DFT results

## hexagonal ordered V5Sn1.5Si1.5 in P-62m, -1.2% biaxial strain in the (10-10) plane
DFT (r2SCAN) results
D(E) averaged from about 0.4 eV below to about 0.4 eV above EF: 0.732 states/eV per atom
ΔE vs. the undeformed cell: 3.885 meV per atom
average in-plane normal stress (+ tensile, − compressive): -3.436 GPa

## orthorhombic titanium molybdenum silicide (Ti3MoSi4) in Pmmm
DFT (PBEsol) results
formation energy: -0.5 eV atom⁻¹

## orthorhombic Au2SO4 in Fddd
PBE+D3(BJ) results
remark: doubtful
static relative permittivity: 6

## orthorhombic Ru-Ni compound Ru3Ni in Pmmm, at 7.5 GPa
DFT (r2SCAN) results
calculated band gap Eg: 0.0 eV

## orthorhombic tantalum oxide (Ta2O5) in Cmmm, -2.4% biaxial strain in the (001) plane
PET-MAD-S 1.6 (machine-learned potential) results
volume per atom: 13 Å³/atom
experimental value: unstrained Ta2O5 (Pmmm): volume 12.73 Å³/atom (diffraction)

## ScGaAl2O6 in R3
MACE-MPA-0 (machine-learned potential) results
lowest zone-center optical phonon frequency (negative if imaginary): 198.0 cm⁻¹

## tetragonal ordered Ni3Ge0.5Si0.5 in P4/mmm, -1.2% biaxial strain in the (001) plane
DFT (PBEsol) results
remark: doubtful
D(E) averaged from about 0.2 eV below to about 0.2 eV above EF: 0.451 states/eV per atom

## 2H-WSe2 in P63/mmc, at 2 GPa
GW (G₀W₀@PBE) results
calculated band gap Eg: 1.1 eV
experimental value: WSe2 (P63/mmc) at ambient pressure: band gap 1.23 eV